We ran r2SCAN on YNiAs [P63/mmc] and found that its ΔEf is -1.17 eV atom⁻¹.
We ran r2SCAN on orthorhombic CoFeBO4 [Pnma] and found that its maximum local magnetic moment is 3.81 μ_B, its saturation magnetisation μ_0M_s is 0.00 T and its energy of the lowest non-ferromagnetic order relative to the ferromagnetic state is -111 meV per magnetic atom.
We ran r2SCAN on tetragonal LaMnPN [P4/nmm] and found that its maximum local magnetic moment is 1.91 μ_B, its saturation magnetisation μ_0M_s is 0.37 T, its abs((N_↑ − N_↓)/(N_↑ + N_↓)) at EF is 31 % and its energy of the lowest non-ferromagnetic order relative to the ferromagnetic state is 4 meV per magnetic atom.
We ran r2SCAN+rVV10 on tetragonal CsTiF4 [P4/mmm] and found that its ΔEf is -3.56 eV atom⁻¹.
We ran r2SCAN on triclinic LaMoO4 [P-1] and found that its ΔEf is -2.85 eV atom⁻¹.
We ran r2SCAN on orthorhombic Cs2RbAu3 [Immm] and found that its cell volume per atom is 39.5 Å³/atom.
We ran r2SCAN on orthorhombic Cu7O8 [Immm] and found that its saturation magnetisation μ_0M_s is 0.09 T and its abs((N_↑ − N_↓)/(N_↑ + N_↓)) at EF is 8 %.
When Ba2OTe [P4/nmm] is calculated with HSE06, the ΔEf is -2.35 eV atom⁻¹.
We ran r2SCAN+rVV10 on Ti4Ta5C8O2 [P-3m1] and found that its net spin moment is 0.00 μ_B/atom.
When Sr4Ni2Ti2O11 [P4/mmm] is calculated with r2SCAN, the net spin moment is 0.02 μ_B/atom.
We ran r2SCAN on MgFeInTe4 [P3m1] and found that its net spin moment is 0.00 μ_B/atom.
We ran r2SCAN+rVV10 on hexagonal CsRbSc2Br6 [P-6m2] and found that its ΔEf is -1.91 eV atom⁻¹.
When monoclinic Rb2Li2PbO4 [C2/m] is calculated with r2SCAN, the net spin moment is 0.00 μ_B/atom.
We ran r2SCAN+rVV10 on monoclinic Rb2PtS7 [P21/m] and found that its crystal density is 3.86 g/cm^3 and its cohesive energy per atom is 3.46 eV atom⁻¹.
When tetragonal Cs2RbK3Sb2 [P-4m2] is calculated with r2SCAN, the net spin moment is 0.00 μ_B/atom.
When V2O5 [Cc] is calculated with PET-MAD, harmonic (on a structure that the potential relaxed and DFT didn't), the MLIP-predicted lowest ω_opt(Γ) (< 0 if imaginary) is 71 1/cm, the MLIP highest zone-center phonon frequency without the non-analytical correction is 1022 1/cm, the lowest cell-doubling zone-boundary phonon frequency (MLIP, imaginary modes shown as negative) is 41 1/cm, the frequency of the most unstable phonon mode with a machine-learned interatomic potential (negative, or 0 if all modes are stable) is 0 1/cm, the highest phonon frequency from a machine-learned interatomic potential is 1039 1/cm and the average phonon frequency from a machine-learning interatomic potential is 393 1/cm. In experiments on V2O5 (layered V2O5 (PDF 41-1426), Pmmn), the highest zone-centre phonon is 996 cm⁻¹ (powder, operando Raman spectroscopy).
We ran PBE on ErMoB3 [P21/m] (no spin) and found that its K0 is 202 GPa.
When rhombohedral ordered RuTe0.5Se1.5 [R-3] is calculated with r2SCAN, the cell volume per atom is 19.0 Å³/atom.
We ran PBE on cubic Li2CuGe [F-43m] and found that its net spin moment is 0.00 μ_B/atom.
When Ba2CuV2O8 [C2/m] is calculated with r2SCAN+U, the ΔEf is -2.60 eV atom⁻¹.
When rhombohedral Be10Al2C5N2 [R-3m] (spin polarization neglected) is calculated with r2SCAN, the ΔEf is -0.51 eV atom⁻¹.
We ran r2SCAN+rVV10 on triclinic WNBr3 [P-1] and found that its cell volume per atom is 27.6 Å³/atom.
When orthorhombic Rb3VCl5 [Cmcm] is calculated with r2SCAN+rVV10, the net spin moment is 0.00 μ_B/atom.
We ran r2SCAN+U on trigonal RbLiCrO4 [P31c] and found that its crystal density is 3.02 g/cm^3 and its decomposition energy (negative if stable) is -11 meV atom⁻¹.
When tetragonal Cu2ZnTiS4 [P-42m] is calculated with HSE06, the computed band gap is 2.67 eV.
When B3 BeS is calculated with diffusion Monte Carlo on cohesion (with LDA's fixed nodes), the E_coh (DMC) is 4.41 eV atom⁻¹. In the lab, it shows a cohesive energy of 200 kcal/mol (four-coordinate structure).
We ran r2SCAN on trigonal KYP2O6 [P-31c] and found that its cell volume per atom is 15.0 Å³/atom.
When CsB2F7 [P1] is calculated with a fit to the RPA's screening (on r2SCAN's bands), the inverse screening length is 1.39 Å⁻¹.
We ran r2SCAN+U on CoFeO2 [I41/amd] and found that its cell volume per atom is 10.0 Å³/atom.
When tetragonal Nb2Ir5Pd [P4/mmm] is calculated with r2SCAN, the ΔEf is -0.59 eV atom⁻¹.
We ran r2SCAN on tetragonal YNiC [P42/mmc] and found that its net spin moment is 0.00 μ_B/atom.
We ran r2SCAN on hexagonal WMnGa4 [P6422] and found that its maximum local magnetic moment is 3.38 μ_B, its saturation magnetisation μ_0M_s is 0.39 T, its abs((N_↑ − N_↓)/(N_↑ + N_↓)) at EF is 75 % and its energy of the lowest non-ferromagnetic order relative to the ferromagnetic state is 19 meV per magnetic atom.